With MACE-MPA-0 (machine-learned potential), we obtain for hexagonal ScTaCO (#187) a mean atomic volume of 11.3 Å3/atom.

Calculations on cubic Sr2TiZrO6 (#225) with MACE-MPA-0 (machine-learned potential) yield a mean atomic volume of 13.5 Å3/atom.

Calculations on rhombohedral Ag2TaNbO6 (#146) with MACE-MPA-0 (machine-learned potential) yield a mean atomic volume of 12.7 Å3/atom.

With PBE, we obtain for vacancy-ordered double perovskite rubidium hexachlorotellurate (biaxial ε∥ = -3.6%, (001) plane) a mean atomic volume of 31.2 Å3/atom. Measurements on unstrained Rb2TeCl6 (Fm-3m) find a volume of 29.77 Å³/atom (diffraction).

With PBE, we obtain for orthorhombic PdNiSi2 (#31) (ε_[001] = +2%, uniaxial) a mean atomic volume of 13.9 Å3/atom.

Calculations on Ca2NBr (R-3m) with SevenNet-0 (machine-learned potential) yield a mean atomic volume of 20.8 Å3/atom.

With PBEsol, we obtain for monoclinic W2Mo2GeSi7 (#6) a mean atomic volume of 13.6 Å3/atom.

Calculations on tetragonal Ba2ZrTe4 (#139) with MACE-MPA-0 (machine-learned potential) yield a mean atomic volume of 39.0 Å3/atom.

With PET-OMat-S (machine-learned potential), we obtain for orthorhombic ScFe6Ga6 (#71) a mean atomic volume of 13.9 Å3/atom. Experimentally, it has a volume of 13.99 Å³/atom (diffraction).

Calculations on B4N3As (P3m1) with LDA yield a mean atomic volume of 7.3 Å3/atom.

With PBE, we obtain for BeCd2HgTe4 (Pm) (-1.5% biaxial strain in the (010) plane) a mean atomic volume of 31.9 Å3/atom.

With PBE, we obtain for cubic zinc telluride a mean atomic volume of 29.3 Å3/atom. When it is measured, the volume is 28.22 Å³/atom (diffraction).